{"formula": "Al2Ni", "sg": "C2/m", "case": "(100) surface plane, 12.6 Å film", "xc": "DFT (LDA)", "work function [eV]": 4.46}
{"formula": "bismuth oxyselenide", "sg": "I4/mmm", "case": "(101) surface plane, 11.1 Å film", "xc": "PBE+D3", "electron affinity [eV]": 3.18}
{"formula": "Mg3F2Br4", "sg": "I4/mmm", "xc": "PET-MAD-S 1.6 (machine-learned potential)", "volume [Å³ per atom]": 25.4}
{"formula": "ordered YSc2Al0.5In0.5N4", "sg": "P-1", "xc": "DFT-PBE", "volume [Å³ per atom]": 12.2}
{"formula": "B33 NiZr", "xc": "PET-OMAD-S (machine-learned potential)", "volume [Å³ per atom]": 16.1, "experimental value": "volume = 16.65 Å³/atom (diffraction)"}
{"formula": "ordered Ga0.2Al0.8As", "sg": "Cm", "case": "(010) surface plane, 6.0 Å film", "xc": "DFT (r2SCAN)", "surface energy [J/m²]": 0.89}
{"formula": "ordered Ta0.5Nb0.5PO5", "sg": "P4mm", "xc": "DFT-PBEsol", "remark": "doubtful", "hole mass (harmonic mean over directions) [m_e]": 1.918}
{"formula": "Bi2InSb3Te9", "sg": "Cm", "case": "sheet, 2 layers", "xc": "r2SCAN+D4", "calculated smallest direct gap [eV]": 0.576}
{"formula": "Zr3O", "sg": "P6_322", "case": "neutral carbon at an interstitial site (C_{i}), 24-atom cell", "xc": "DFT (LDA)", "density of states within about 0.4 eV of the Fermi level [states/eV per atom]": 0.706}
{"formula": "In2NSb", "sg": "R3m", "case": "(11-20) surface plane, 7.8 Å film", "xc": "PBEsol+D3(BJ)", "remark": "doubtful", "density of states within about 0.2 eV of the Fermi level [states/eV per atom]": 0.152}
{"formula": "ordered Ta0.5Nb0.5N", "sg": "Pc", "xc": "SevenNet-0 (machine-learned potential)", "volume [Å³ per atom]": 11.0}
{"formula": "ordered TaW0.5Mo0.5Si4", "sg": "Cmm2", "case": "(010) surface plane, 12.0 Å film", "xc": "DFT-PBEsol", "surface energy [J/m²]": 2.42}